Computed values

formula & symmetry & system & theory & result & lab value \\
\hline
kyanite (Al$_2$SiO$_5$) & - & - & MACE-MPA-0+D3(BJ) (machine-learned potential) & enthalpy of formation -3.17 eV per atom & formation enthalpy -2594 kJ/mol (298 K, NIST-JANAF thermochemical tables) \\
Cu2 Se2 Tl1 & I4/mmm, #139 & - & PBEsol & enthalpy of formation -0.23 eV per atom & formation enthalpy -118.6 kJ/mol (298 K, EMF of cells with a Cu+ solid electrolyte) \\
Hg2 Mg1 S4 Te4 Zn5 & P1, #1 & - & MACE-MPA-0+D3(BJ) (machine-learned potential) & modulus of rigidity (Hill average) 14.09 GPa; E$_{VRH}$ 38.47 GPa; highest phonon frequency at q = 0 for the cell used in the calculation 281.8 cm⁻¹; ΔE$_{mix}$ vs. Cm HgZn$_3$S$_2$Te$_2$ and Cm HgMg$_3$S$_2$Te$_2$ -11.79 meV atom⁻¹; VRH Poisson's ratio 0.366; v$_L$ (polycrystal) 3.429 km/s & - \\
S3 Se3 Sn2 Ti1 & P3m1, #156 & neutral selenium-on-sulfur antisite defect (SeS) (site 2 of 3), 36-atom cell, from the pure elements & PET-MAD-S 1.6+D3(BJ) (machine-learned potential) & E$_{form}$ 0.26 eV & - \\